Measurements on KTaO3 (Pm-3m) find a volume of 12.69 Å³/atom (298 K, diffraction). Within DFT-LDA, KTaO₃ (potassium tantalate) (Pm3̄m, #221) (P4mm before relaxation) is found to have an atomic volume of 12.4 Å^3/atom.

Lu3SnC (Pm-3m) was studied in MS0, where its atomic volume equals 20.7 Å^3/atom.

Within r2SCAN meta-GGA, intermetallic Ti₆MoWCo₄ (I4/mmm, #139) is found to have an atomic volume of 13.9 Å^3/atom.

Cd₂Hg₂SSeTe₂ (Cmm2, #35) was studied in DFT (PBEsol), where its atomic volume equals 30.4 Å^3/atom.